Within LDA, Ga3AlPAs3 (space group P3m1) ((0001) in-plane biaxial strain of -1%) is found to have a theoretical Eg^dir of 0.816 eV.
Within LC-ωPBE, rutile SnO2 (space group P4_2/mnm) (+2% (100) biaxial strain, out-of-plane dimension fixed) is found to have a theoretical Eg^dir of 7.870 eV. In the lab, SnO2 (P42/mnm) shows a band gap of 3.7 eV (n-type).
scheelite-type YVO4 (space group I4_1/a) (-3% (100) biaxial strain, out-of-plane dimension fixed) was studied in DD-RSH-CAM, where its theoretical Eg^dir equals 5.805 eV. In experiments on YVO4 (I41/amd), the optical gap is 3.78 eV (at an unstated temperature, by optical absorption, on a single crystal).
Within HSE06, CaAg2O4 (space group I4_1/a) is found to have a theoretical Eg^dir of 2.562 eV.
r-BN (-1.5% [11-20] uniaxial strain) was studied in GFN1-xTB (tight binding), where its theoretical Eg^dir equals 4.061 eV. Experimentally, BN (hexagonal (layered), P63/mmc) has a smallest direct gap of 6.42 eV (film, 300 K, photocurrent excitation spectroscopy).
Within PBE0, AuLiF6 (space group R-3) (using the AuAgF6 cell parameters) is found to have a theoretical Eg^dir of 4.880 eV.
CaCdAl8O14 (space group C2) (+1.5% uniaxial strain along [010]) was studied in HSE06, where its theoretical Eg^dir equals 5.107 eV.
Within HSE06, rock-salt AlN (-0.8% [111] uniaxial strain) is found to have a theoretical Eg^dir of 7.336 eV. When AlN (F-43m) is measured, the smallest direct gap is 5.93 eV (film, spectroscopic ellipsometry).
Within HISS, PNO2Br6 (space group C2/m) is found to have a theoretical Eg^dir of 1.562 eV.
Within DD-r²SCANH, Al2Se5 (space group C2/m) is found to have a theoretical Eg^dir of 2.495 eV.
Within HSE06, SrCa5P3At3 (space group Cm) (at 3 GPa) is found to have a theoretical Eg^dir of 2.613 eV.
Within HSE06, palmierite-type Sr3V2O8 ((0001) in-plane biaxial strain of -3.6%) is found to have a theoretical Eg^dir of 5.466 eV. Experimentally, unstrained Sr3V2O8 (R-3m) has a band gap of 3.45 eV (powder, 295 K, UV-visible diffuse reflectance).